Computed values

Cr2IrAu5 (I4/mmm, No. 139) | DFT (PBEsol) | net magnetization 0.99 Bohr magnetons per atom
ZrMn2As2 (I4/mmm, No. 139) | MACE-MPA-0 (machine-learned potential) (remark: doubtful: it relaxed to a cell whose proportions differ from the given one's by over 8%) | B0 136 GPa
Ga2AlBi3 (Pmm2, No. 25) | PET-OMAD-S (machine-learned potential) (remark: metallic, and in good metals electrons carry most of the heat; the lattice part leaves out scattering by electrons, so may be too high) | wavenumber of the lowest-lying optical phonon at the Brillouin zone centre (negative if imaginary) 25.77 cm^-1 | lattice thermal conductivity (κxx + κyy + κzz)/3 at 300 K 8.458 W/(m K) | lattice thermal conductivity (κxx + κyy + κzz)/3 at 300 K with one isotope per element 8.480 W/(m K)
CsCl-type RhIn, -3% biaxial strain in the (001) plane | HSE03 | theoretical Eg 0.00 eV
ZrSi2C3 (Imm2) | PET-OMat-S (machine-learned potential) | enthalpy of formation -0.07 eV/atom
chalcopyrite CuBSe2 (I-42d), +0.5% biaxial strain in the (001) plane | HSE06 hybrid DFT | theoretical minimum direct energy gap 2.384 eV
Sc3Co2Ga (P4/mmm, No. 123), -3.6% uniaxial strain along [001] | r2SCAN meta-GGA | mean ε_trans 1.176 %
Ga2Al3As3Sb2 (Imm2), +3% biaxial strain in the (001) plane, other dimensions held | MACE-MPA-0+D3(BJ) (machine-learned potential) | wavenumber of the lowest-lying optical phonon at the Brillouin zone centre (negative if imaginary) 54.33 cm^-1
K2SICl3Br2 (Fmm2, No. 42) | r2SCAN meta-GGA | wavenumber of the lowest-lying optical phonon at the Brillouin zone centre (negative if imaginary) -38.77 cm^-1 | mean electronic dielectric constant ε∞ 4.316 | directionally averaged long-wavelength refractive index 2.077
HfZrCSe (P-6m2, No. 187) | DFT-LDA | enthalpy of formation -1.34 eV/atom
Zn2Cd4SeTe5 (P3m1, No. 156), -1.5% biaxial strain in the (0001) plane | CHGNet 0.3.0 (machine-learned potential) | strain energy Es 1.186 meV atom⁻¹ | average in-plane stress (σxx + σyy)/2 (tensile > 0) -0.372 GPa
La2Cu2GeAl (P-6m2, No. 187) | HSE06 hybrid DFT (remark: doubtful: it includes the strain energy of another functional's geometry) | enthalpy of formation -0.54 eV/atom
HfZrAu2 (P4mm) | r2SCAN meta-GGA | enthalpy of formation -0.60 eV/atom
WS3 (tungsten(VI) sulfide) (Pmma, No. 51) | HSE06 hybrid DFT (remark: doubtful: it relaxed to a cell whose proportions differ from the given one's by over 8%) | theoretical Eg 0.00 eV
Mg3GaN (Pm-3m, No. 221) | HSE06 hybrid DFT | B0 79 GPa
BaCu2Al (R-3m, No. 166), +1.5% uniaxial strain along [0001] | r2SCAN meta-GGA | wavenumber of the lowest-lying optical phonon at the Brillouin zone centre (negative if imaginary) 52.47 cm^-1
PtAuAl4 (P4/mmm, No. 123) | HSE06 hybrid DFT | cell volume per atom 17.7 Å³/atom
In2Al2SbAs3 (Cm, No. 8) | SCAN+rVV10 | mh* (harmonic average over directions) 0.136 m₀
monoclinic AgCNS, +3% shear strain between [010] and [100] | DD-RSH-CAM | theoretical minimum direct energy gap 4.830 eV
Ca2AuO2Br (R-3m, No. 166) | HSEsol | theoretical minimum direct energy gap 4.039 eV
Tl2PdF3Br (Amm2, No. 38) | DFT (PBEsol) (remark: doubtful) | mean electronic dielectric constant ε∞ 4.254 | directionally averaged long-wavelength refractive index 2.062
Ag3AuTe2 (R32, No. 155) | HLE16 | theoretical minimum direct energy gap 1.842 eV; vs experiment: Ag3AuTe2 (cubic petzite, I4132): band gap = 0.58 eV (powder, 300 K, UV-Vis-NIR diffuse reflectance)
GaAl4As5 (Imm2, No. 44) | DFT (PBEsol) | longitudinal wave velocity of the polycrystalline aggregate 5.582 km/s | transverse acoustic velocity vT in polycrystalline form 3.162 km/s | elastic Debye temperature θD 369.1 K
Hf3TiCN3 (P4/mmm, No. 123) | BEEF-vdW | enthalpy of formation -1.51 eV/atom
BaRuRhP2 (I-4m2, No. 119) | MS-PBEl | enthalpy of formation -0.98 eV/atom
TiMo4AlC2 (P-6m2, No. 187), on the lattice of TiNb4AlC2 | WC | mean density of states in a window of roughly ±0.2 eV centred on EF 0.748 states/eV per atom
Cu4SnGeS6 (Cm, No. 8), +2% biaxial strain in the (100) plane | r2SCAN meta-GGA (remark: without LO-TO splitting) | highest phonon wavenumber at q = 0 (without LO–TO splitting) 359 cm^-1
La4SiGeS2 (I-4m2, No. 119) | HSEsol | theoretical Eg 0.00 eV
La2Sr2S3OCl2 (Pm, No. 6) | r2SCAN meta-GGA | modulus of rigidity (Hill average) 6.24 GPa | modulus of elasticity (Hill average) 16.37 GPa | isotropic Poisson ratio (VRH) 0.312 | longitudinal wave velocity of the polycrystalline aggregate 2.824 km/s | transverse acoustic velocity vT in polycrystalline form 1.477 km/s
BaMgTe2 (R-3m, No. 166) | DFT (PBEsol) | theoretical minimum direct energy gap 1.741 eV
NiCo2Pd (P4mm, No. 99) | DFT (PBEsol) | wavenumber of the lowest-lying optical phonon at the Brillouin zone centre (negative if imaginary) 130.2 cm^-1
RbHgInF6 (P312, No. 149) | DD-r2SCANH+SOC | theoretical minimum direct energy gap 8.362 eV